1. GaVGe<sub>2</sub> (R3m, rhombohedral): rev-vdW-DF2 unit-cell parameter a 2.834 Å, cell parameter along the c axis 29.16 Å, density ρ 6.532 g/cm3, mean NN distance 2.715 Å
2. ZrGeO<sub>4</sub> (P4/nbm, tetragonal): HSE06 calculated lowest direct band-gap energy E<sub>dir</sub> 5.436 eV
3. Ru<sub>2</sub>Pt (Immm, orthorhombic): SevenNet-l3i5 (machine-learned potential) average volume per atom 14.5 Å³/atom
4. MoSiC<sub>2</sub> (P3m1, trigonal), at p = 12 GPa: PBE N(E) within ~0.2 eV of E<sub>F</sub> 0.410 states/eV per atom
5. Li<sub>4</sub>V<sub>3</sub>Mn<sub>3</sub>O<sub>12</sub> (F222, orthorhombic): PBE+U maximum local spin moment 4.200 Bohr magnetons
6. Mg<sub>2</sub>GeO<sub>4</sub> (P-3m1, trigonal), uniaxial strain ε = +0.8% along [11-20]: PBE average electron effective mass 0.37 m₀
7. YIn<sub>5</sub>N<sub>6</sub> (P-3m1, trigonal): LDA wavenumber of the lowest-lying optical phonon at the Brillouin zone centre (negative if imaginary) 64.18 cm^-1
8. RuVO<sub>4</sub> (Cmmm, orthorhombic), using the RuNbO<sub>4</sub> cell parameters: LAK N(E) within ~0.2 eV of E<sub>F</sub> 0.172 states/eV per atom, electron spin polarization in an energy window around E<sub>F</sub> -50.72 %, maximum local spin moment 1.513 Bohr magnetons
9. NbTa (P4/mmm, tetragonal): PBE average volume per atom 18.5 Å³/atom
10. K3ZnH5 (I4/mcm), +1.5% biaxial strain in the (001) plane: PBEsol unit-cell parameter a 7.458 Å, cell parameter along the c axis 10.89 Å, density ρ 2.059 g/cm3, mean NN distance 2.119 Å, minimum first-shell distance around H 1.644 Å, longest H bond length in the first coordination shell 2.740 Å [experiment: unstrained K3ZnH5 (I4/mcm): a = 7.582, c = 11.167 Å (diffraction)]
11. ScPb<sub>2</sub>NbO<sub>6</sub> (Amm2, orthorhombic): r2SCAN calculated lowest direct band-gap energy E<sub>dir</sub> 3.174 eV [experiment: ScPb2NbO6 (alloy, Pm-3m): band gap 3.2 eV (optical absorption edge)]
12. TlGaAl<sub>2</sub>Sb<sub>4</sub> (P-4m2, tetragonal): PBE formation energy from the elements -0.08 eV per atom
13. NaLiTaNbO6 (C2): WC (remark: doubtful) average electron effective mass 3.13 m₀
14. GeSb<sub>2</sub>Se<sub>2</sub>Te<sub>2</sub> (R3m, rhombohedral): PBE+rVV10L average volume per atom 28.5 Å³/atom
15. ReSeTe, isolated sheet: PBE formation energy from the elements 0.07 eV per atom
16. CaEu<sub>2</sub>Ga<sub>3</sub>Si<sub>3</sub> (P6<sub>3</sub>/mmc, hexagonal): PBE+U formation energy from the elements -0.48 eV per atom